Calculated properties

Within HSE06 hybrid DFT, the zinc tin oxide Zn2Sn3O8 [P6_3mc] is found to have a calculated minimum direct band gap of 3.31 eV and a calculated band-gap energy (incl. SOC) of 3.24 eV.
Bi3O2Se3 [I4/mmm] was studied in HSE06 hybrid DFT, where its calculated minimum direct band gap equals 0.91 eV and its calculated band-gap energy (incl. SOC) equals 0.38 eV.
cadmium metastannate [Pnma] was studied in HSE06 hybrid DFT, where its calculated minimum direct band gap equals 2.57 eV. When it is measured, the optical gap is 3.0 eV (at an unstated temperature).
Within HSE06 hybrid DFT, the gallium vanadium oxide Ga2V4O9 [P-3c1] is found to have a calculated minimum direct band gap of 2.32 eV.
Within r2SCAN meta-GGA, nickel aluminum oxide spinel is found to have a calculated minimum direct band gap of 1.55 eV.
Within r2SCAN+rVV10, La2Te2S [Pnma] is found to have a calculated minimum direct band gap of 0.45 eV.
Within HSE06 hybrid DFT, KTO [Pm-3m] is found to have a calculated minimum direct band gap of 4.24 eV, a calculated density of 7.03 g/cm3 and a signed distance to the hull of all other phases (positive above) of -65 meV/atom. As measured, it has a smallest direct gap of 4.15 eV (295 K, spectroscopic ellipsometry) and a density of 7.015 g/cm³ (cubic, single crystal).
Within HSE06 hybrid DFT, rock-salt CaTe [Fm-3m] is found to have a calculated minimum direct band gap of 3.54 eV and a calculated band-gap energy (incl. SOC) of 2.03 eV. In experiments on CaTe (Fm-3m), the optical gap is 4.1 eV.
Within HSE06 hybrid DFT, Bi4Te3Se3 [R3m] is found to have a calculated minimum direct band gap of 0.48 eV and a calculated band-gap energy (incl. SOC) of 0.25 eV.
beta-gallium(III) oxide [C2/m] was studied in HSE06 hybrid DFT, where its calculated minimum direct band gap equals 4.20 eV and its calculated band-gap energy (incl. SOC) equals 4.18 eV. As measured, it has a smallest direct gap of 4.9 eV (β, ARPES) and a band gap of 4.6 eV (beta, monoclinic, powder, 300 K, diffuse reflectance).
Within HSE06 hybrid DFT, Cu2SnSe2S [Cmc2_1] is found to have a calculated minimum direct band gap of 0.46 eV.
Within HSE06 hybrid DFT, CsBiSiS4 [P21/c] is found to have a calculated minimum direct band gap of 3.37 eV.